First-principles data

crystal & space group & system & functional & remark & result & observed \\
\hline
Ra2IrNiO6 & Fm-3m, no. 225 & gold substitutional on nickel, 1 in 4 & r2SCAN+rVV10 & doubtful: the cell's symmetry or starting geometry may have kept it from a lower structure & energy of substitution 3.82 eV & - \\
TiNbCo4Al2 & P-4m2, no. 115 & - & vdW-DF-cx & - & electronic density of states near the Fermi level (within about 0.4 eV) 0.862 states/eV per atom & - \\
CuAg3Zn2Sn2S8 & P1, no. 1 & - & r2SCAN+SOC & - & enthalpy of formation -0.48 eV/atom & - \\
silver indium selenide & Fdd2, no. 43 & - & HSE06 & - & atomic volume 28.2 Å³/atom & AgInSe2 (I-42d): volume = 27.27 Å³/atom (diffraction) \\
Cs2Li3Br5 & C2/m, no. 12 & (010)-oriented surface, 4.3 Å film & SOGGA & doubtful: it includes the strain energy of another functional's geometry & specific surface energy 0.14 J/m2 & - \\
V3W & P4/mmm, no. 123 & - & HSE06 & - & electronic density of states near the Fermi level (within about 0.4 eV) 1.066 states/eV per atom & - \\
TiSn4S5Se5 & Cm, no. 8 & free-standing 2D crystal, 1 layer & r2SCAN+D3(BJ) & - & enthalpy of formation -0.60 eV/atom & - \\
Sc3FeC4 & Immm, no. 71 & (010)-oriented surface, 8.6 Å film & r²SCAN & - & electronic density of states near the Fermi level (within about 0.2 eV) 0.425 states/eV per atom; spin polarization near the Fermi level -19.42 %; largest local spin magnetic moment μ_spin 2.518 μ_B & - \\
TaNb2ReS8 & Imm2, no. 44 & arsenic substitutional on sulfur (site 3 of 4), 1 in 16 & HSE06+D3(BJ) & doubtful: this method may have relaxed the cell to another structure than the given one & electronic density of states near the Fermi level (within about 0.4 eV) 0.262 states/eV per atom & - \\
Sr2SnSb2 & P4/mbm, no. 127 & (100)-oriented surface, 4.1 Å film & r2SCAN+SOC & - & electronic density of states near the Fermi level (within about 0.2 eV) 1.184 states/eV per atom & - \\
MgB & R-3m & (11-20) surface, 4.7 Å film & HSE06 & doubtful & electronic density of states near the Fermi level (within about 0.2 eV) 0.361 states/eV per atom & - \\
anatase titanium dioxide & I41/amd, no. 141 & (110)-oriented surface, 6.7 Å film & WC & - & calculated energy gap 2.20 eV & bulk TiO2 (anatase, I41/amd): band gap = 3.2 eV \\
BeHgS2 & P-4m2 & In substituting for Hg, 1 in 8 & r²SCAN & - & unit cell dimension a 3.702 Å; unit-cell parameter c 5.740 Å; average distance from the dopant site to its 4 nearest neighbors 2.502 Å; volumetric strain based on volume per atom 0.937 % & - \\
ZnCrNiO4 & Imma & - & GGA-PBEsol & - & electronic density of states near the Fermi level (within about 0.4 eV) 0.422 states/eV per atom; spin polarization near the Fermi level 94.25 %; largest local spin magnetic moment μ_spin 2.176 μ_B & - \\
Ca2W2N5 & C2/m, no. 12 & (001)-oriented surface, 22.8 Å film & r2SCAN+D3(BJ) & - & electronic density of states near the Fermi level (within about 0.2 eV) 0.253 states/eV per atom & - \\
tin dioxide & Fd-3m, no. 227 & (001)-oriented surface, 4.5 Å film & LAK & - & valence band maximum below the vacuum level 6.59 eV & SnO2 (P42/mnm): ionisation energy = 7.9 eV \\
Ba2Zn6In & P-3m1, no. 164 & - & SevenNet-l3i5 (machine-learned potential) & - & VRH shear modulus G 8.66 GPa; E_VRH 24.05 GPa; elastic stiffness c11 40.81 GPa; elastic stiffness c12 32.77 GPa; elastic stiffness c13 29.45 GPa; elastic stiffness c33 60.65 GPa & - \\
Sc2FePt & Fm-3m, no. 225 & nickel substitutional on iron, 1 in 8 & r²SCAN & - & electronic density of states near the Fermi level (within about 0.4 eV) 0.888 states/eV per atom; spin polarization near the Fermi level -44.88 % & - \\
Fe2AlSi & Pm-3m, no. 221 & - & AM05 & - & electronic density of states near the Fermi level (within about 0.4 eV) 0.851 states/eV per atom & - \\
AgSe2O5 & P-1 & neutral Cu interstitial, 32-atom cell & r2SCAN+D3(BJ) & doubtful: a label or description may not fit the structure that was computed & calculated largest energy gap near the Fermi level 1.676 eV; calculated energy separation between the highest filled and lowest empty states 0.000 eV & - \\
TaMnFeSn & F-43m & (110) surface, 8.6 Å film & PET-OMat-S (machine-learned potential) & - & specific surface energy 1.80 J/m2 & - \\
Sn3AsTe2 & P-1, no. 2 & chlorine substitutional on tellurium, 1 in 12 & r²SCAN & - & electronic density of states near the Fermi level (within about 0.4 eV) 0.357 states/eV per atom & - \\
Sr2CdTeO6 & C2/m, no. 12 & - & SevenNet-0+D3(BJ) (machine-learned potential) & - & softest optical mode frequency at q = 0 (negative if unstable) 76.30 cm^-1 & - \\
Ba3Ag2Sn2 & C2/m & - & r²SCAN & - & unit cell dimension a 12.57 Å; b-axis length 5.031 Å; unit-cell parameter c 8.399 Å; ρ 5.747 g/cm^3; mean distance to the closest neighbouring atom 3.162 Å; lattice parameter β (conventional cell) 109.7 ° & - \\